Crystal  Symmetry  measured  Theory  Remark  Result
rhombohedral KInMo2O8  R-3  -  HSE06  -  computed direct band gap 5.41 eV
Zr3Re2In  P4/mmm  -  PBEsol  -  bulk resistivity at room temperature 27.1 micro-ohm cm
monoclinic Rb7Ag3W2O8  Cm  -  r2SCAN+rVV10  -  density 4.09 g/cc; energy above the lowest-energy combination of other phases 184 meV per atom; atomisation energy per atom 4.26 eV atom⁻¹
tetragonal ZnGaBO4  I-4  -  an optimally tuned hybrid with spin-orbit coupling  -  computed band gap 6.42 eV
tetragonal Ba3PbCl8  I4/mmm  -  HSE06  -  computed direct band gap 5.76 eV
orthorhombic Ba3Au2F4  Cmmm  -  r2SCAN+rVV10  -  density 7.21 g/cc; energy above the lowest-energy combination of other phases 62 meV per atom; atomisation energy per atom 4.97 eV atom⁻¹; DOS at the Fermi level 0.06 per eV per atom
tetragonal Ca2Mn4As3P  P4mm  -  r2SCAN+rVV10  -  highest hole effective mass in any crystal direction 2.09 m_0; splitting between the top two valence bands at the VBM 0.38 eV; smallest vertical gap to the next band up among states near the conduction band edge 0.04 eV; minimum VB1–VB2 splitting over states near the VBM 0.21 eV; energy separation between the CBM and the opposite-spin conduction band edge 0.00 eV; magnitude of the exchange splitting of the valence band edge 0.00 eV
scheelite-type rubidium pertechnetate  -  -  r²SCAN  -  computed band gap 3.88 eV
KC2N3  P21/m  -  HSE06+D3  -  magnetization M 0.00 μ_B/atom
Sr3Bi4I2  I4/mmm  -  rev-vdW-DF2  -  magnetization M 0.00 μ_B/atom
monoclinic sodium orthoantimonate  P2/c  Na3SbO4 (phase not stated): formation enthalpy -1.878 eV/atom  r²SCAN  -  formation enthalpy -1.83 eV atom⁻¹
monoclinic LaY2IrCl3  P2_1/m  -  r²SCAN  -  density 5.06 g/cc; energy above the lowest-energy combination of other phases 69 meV per atom; atomisation energy per atom 5.17 eV atom⁻¹; DOS at the Fermi level 0.32 per eV per atom
ScCd3  P63/mmc  volume 21.05 Å³/atom (diffraction)  r²SCAN  -  V/N 21.1 A^3/atom
cubic Li8NS  Pm-3m  -  r²SCAN  the magnetic order is undecided  magnetization M 0.19 μ_B/atom
C15 ScAl2  Fd-3m  -  r2SCAN, for the best-conducting or the mean polarisation  -  lowest plasmon energy (best-conducting or mean polarization) 15.11 eV
cubic LuPt2Zn  Fm-3m  -  r²SCAN  -  V/N 17.1 A^3/atom
rhombohedral Ni3SnSbS2  R-3m  -  phonons alone in PBEsol, at 300 K  -  electronic mean free path ℓ at T = 300 K 9.7 nm
monoclinic ZnAsS3  C2/m  -  vdW-DF3-opt2  -  formation enthalpy -0.25 eV atom⁻¹
melilite-type Na2LiBe2F7  -  -  HSE06  -  computed band gap 9.44 eV
Pb4MgIn2O8  P-1  -  r²SCAN  -  electronic dielectric constant 5.56; lowest optical phonon frequency at Γ 47 cm-1; highest Γ-point phonon frequency including LO–TO splitting 596 cm-1
orthorhombic K2CuAs  Cmcm  -  r2SCAN, of the electrons alone, at long wavelengths  -  birefringence 0.545; RI 2.448
MoSi2-type TaNi2  -  -  r²SCAN  -  ρ(300 K) for 8 nm × 8 nm wire from r2SCAN 29.3 micro-ohm cm
cubic Li9Ag3Sb4  P-43m  -  r²SCAN  -  electron band mass 0.61 m_0
orthorhombic ReGa3  Cmmm  -  PBE  -  density 8.65 g/cc; energy above the lowest-energy combination of other phases 19 meV per atom; atomisation energy per atom 4.01 eV atom⁻¹; DOS at the Fermi level 0.37 per eV per atom